First-principles data

RhTaO4 (space group P2/c), neutral Cu interstitial, 48-atom cell | HSE06 (remark: doubtful: the run may have ended in a false, metastable or unconverged electronic or spin state) | computed largest gap near E_F: 2.051 eV | computed occupied-unoccupied gap: 0.000 eV
Cr3N2 (space group R-3c, #167), (0001) facet, 4.7 Å film | HSE06 | workfunction: 5.6 eV
Zr2TaSe6 (space group P-1), Br substituting for Se (next to 2 Ta and 1 Zr), 1 in 24 | r2SCAN+D3(BJ) | DOS near E_F (about ±0.4 eV): 0.303 states/eV per atom
Zn2Au2Pd (space group R-3m, #166), neutral missing gold atom, 35-atom cell, from the pure elements | OFR2 (remark: doubtful: it includes the strain energy of another functional's geometry) | ΔE_f: 0.8 eV
Sn2Pd4Ca3 (space group C2/m, #12), (010) facet, 6.8 Å film | vdW-DF2 | workfunction: 4.0 eV
MnLiNaI3Br (space group P1, #1) | PET-OMat-S (machine-learned potential) | K_0: 7 GPa
TaBiBa2O6 (space group R-3, #148) | MS0 | computed largest gap near E_F: 2.649 eV | computed occupied-unoccupied gap: 2.649 eV [experiment: TaBiBa2O6 (R-3): band gap = 3.2 eV (film, 40 nm, optical absorption)]
CsCl-type PdCa (space group Pm-3m, #221), neutral hydrogen interstitial, 32-atom cell, Ca-rich | r2SCAN | ΔE_f: -0.5 eV
Ga4YbMg (space group P-6m2, #187), (11-20) facet, 10.9 Å film | r2SCAN | workfunction: 4.1 eV
Zn3Cd2Be2S7 (space group Cm, #8), substitutional indium impurity at the cadmium site (site 2 of 2), 1 in 6 | PBEsol (remark: doubtful: the moment doesn't fit the electron count, so bands are partly filled on this k-mesh) | total magnetization of the cell: 0.889 μB | maximum spin magnetic moment on a single atom: 0.200 μB
Ta2MoPd (space group P4/mmm), Fe substituting for Mo, 1 in 8 | PBEsol | DOS near E_F (about ±0.4 eV): 0.841 states/eV per atom | spin polarisation in the vicinity of the Fermi level: 3.93 % | total magnetization of the cell: 1.314 μB | maximum spin magnetic moment on a single atom: 1.508 μB
Pb6S2SeTe3 (space group C2/m, #12), (010) facet, 13.2 Å film | PBEsol | E_vac − E_CBM: 3.9 eV
Ga6Ni4Ba (space group P-6m2, #187), neutral missing gallium atom (11-fold site), 33-atom cell | r2SCAN | DOS near E_F (about ±0.4 eV): 0.455 states/eV per atom
Nb2W4PtAl (space group Pm) | BEEF-vdW | DOS near E_F (about ±0.4 eV): 0.971 states/eV per atom | ΔH_mix relative to W6PtAl (Pm-3) and Nb6PtAl (Pm-3): 24.26 meV/atom
δ-Al3Pd2 | r2SCAN | DOS near E_F (about ±0.4 eV): 0.220 states/eV per atom
Ti3Zr3Ge2Si (space group P-62m, #189) | PET-MAD-S 1.6 (machine-learned potential) | K_0: 109 GPa
Mo3Se2S2Te2 (space group Cm, #8) | LDA | volume: 20 A^3/atom
Co2La4Mg3 (space group P2/m, #10), (110) facet, 6.6 Å film | HSE03 (remark: doubtful: it includes the strain energy of another functional's geometry) | surface energy per unit area: 0.9 J/m2
IrSr4O6 (space group R-3c, #167) | BLYP | magnetic moment per atom: 0.1 μB per atom
NiPt5Fe6 (space group Immm, #71), neutral missing platinum atom (site 3 of 3), 36-atom cell, from the pure elements | PBEsol | ΔE_f: 2.5 eV
D019 Ir3W, (10-10) facet, 14.3 Å film | LDA (remark: doubtful: it includes the strain energy of another functional's geometry) | surface energy per unit area: 3.9 J/m2
AlV3Zr2 (space group R-3m, #166), substitutional tin impurity at the aluminum site, 1 in 4 | HSE06 | DOS near E_F (about ±0.4 eV): 1.122 states/eV per atom
Al6Cu2Ni3Co (space group Amm2, #38), neutral aluminum-on-nickel antisite defect (site 1 of 3), 24-atom cell | HSE12 | DOS near E_F (about ±0.4 eV): 0.152 states/eV per atom | spin polarisation in the vicinity of the Fermi level: -10.59 % | total magnetization of the cell: 2.401 μB | maximum spin magnetic moment on a single atom: 1.475 μB
AgNi2Te3 (space group P-3m1, #164), neutral missing silver atom, 36-atom cell | r2SCAN | mean radial shift ⟨Δr⟩ of the defect's first neighbours (negative if inward): 0.069 Å | largest host-atom relaxation distance: 0.076 Å